1. Ag1 In1 Mg1 Te3 in P1, No. 1: MACE-MPA-0+D3(BJ) (machine-learned potential) mean atomic volume 33.4 Å3/atom
2. Cd2 Mg1 S4 Zn1 in R3m, No. 160: WC orientationally averaged effective hole mass (harmonic average) 0.431 mₑ
3. YPtGa4 in Cmcm: PBEsol mean atomic volume 17.8 Å3/atom
4. ZnTe in Pmmn: r2SCAN mean atomic volume 30.9 Å3/atom; vs measured: ZnTe (F-43m): volume = 28.08 Å³/atom (diffraction)
5. B4 Co1 Fe3 in Cm, No. 8: PBEsol calculated density 7.321 g/cm^3, ⟨dNN⟩ 1.967 Å, unit cell dimension b 6.100 Å, cell parameter along the c axis 3.892 Å, conventional-cell β 110.7 degrees, mean bond length at the Fe site for 7-fold coordination 2.097 Å
6. HfTiSe2Te2 in P3m1: HSEsol DOS near EF (about ±0.4 eV) 0.270 states/eV per atom
7. Ag1 B1 Hg2 S4 in Pmn21, No. 31, Se dopant on a S site (SeS) (site 3 of 3), 1 in 16: LDA (remark: doubtful: it includes the strain energy of another functional's geometry) substitution energy E_sub 0.65 eV
8. Ti3Zn2N in P4132, (001) surface, 8.4 Å film: PBEsol surface energy per unit area 2.38 J m-2
9. gamma-TiAl in P4/mmm, No. 123, Sb dopant on a Ti site (SbTi), 1 in 16: r2SCAN+SOC (remark: doubtful: it includes the strain energy of another functional's geometry) substitution energy E_sub 1.14 eV
10. IrZnGa in P-62m, (10-10) surface, 20.5 Å film: PBEsol DOS near EF (about ±0.2 eV) 0.404 states/eV per atom
11. RuAgCu2, (11-20) film, about 8 Å thick, with Pt for the outermost Ag: PBEsol E_vac − EF 4.87 eV
12. Fe1 Pt1 Ti2 in P4/mmm, No. 123, Zr dopant on a Ti site (ZrTi), 1 in 16: HSE06 DOS near EF (about ±0.4 eV) 0.517 states/eV per atom
13. Mo1 O8 Sr4 V1 in Cmmm, No. 65, neutral Sr interstitial (Sr_i), 28-atom cell, from the pure elements: HSE06 (remark: doubtful: it includes the strain energy of another functional's geometry) energy of formation 3.00 eV
14. YZn4Ga2 in Cmmm, (100) surface, 10.1 Å film: PBEsol E_vac − EF 4.30 eV
15. L12 Cu3Zn, Ni dopant on a Cu site (NiCu), 1 in 24: r2SCAN DOS near EF (about ±0.4 eV) 0.286 states/eV per atom
16. Br3 In2 P3 Si2, Cd dopant on an In site (CdIn) in a sheet, 25% Cd: r2SCAN thickness excluding van der Waals radii 4.386 Å, mean distance between the dopant and its 3 nearest neighbours 2.489 Å, relative change in area per atom -0.514 %
17. Al3 Co6 Ni2 Rh1 in Fmmm, No. 69, neutral Al vacancy (VAl) (next to 8 Co, 3 Ni and 1 Rh), 36-atom cell, from the pure elements: PET-OMat-S (machine-learned potential) (remark: doubtful: it relaxed to a cell whose proportions differ from the given one's by over 8%) energy of formation 2.95 eV
18. Ag6 Ca1 In6 in C2/m, No. 12: r2SCAN a 11.38 Å, unit cell dimension b 9.663 Å, cell parameter along the c axis 5.789 Å
19. Au1 C2 Cr4 Ga1 in P-6m2, No. 187, (11-20) slab, 7.1 Å film: PBEsol E_vac − EF 4.34 eV
20. Li2RaSiS4 in I-42m, (100) surface, 9.9 Å film: PBEsol IP 5.90 eV
21. In1 N2 Sc1 in Pmc21, No. 26, (0 1 0) slab, 6.1 Å film: PET-OMat-S (machine-learned potential) surface energy per unit area 1.20 J m-2
22. Al1 Cr1 Fe1 W1 in F-43m, No. 216, (1 1 0) slab, 4.1 Å film: PBEsol+SOC surface energy per unit area 2.60 J m-2
23. Co2Ag in P-3m1, (10-11) surface, 8.9 Å film: r2SCAN ⟨dNN⟩ 2.466 Å, distance between the top and bottom atomic planes of the slab 7.876 Å, shortest nearest-neighbor distance 2.370 Å
24. Ir1 Mg2 Ru1 Zn2 in Pm, No. 6: PET-OMat-S (machine-learned potential) mean atomic volume 15.1 Å3/atom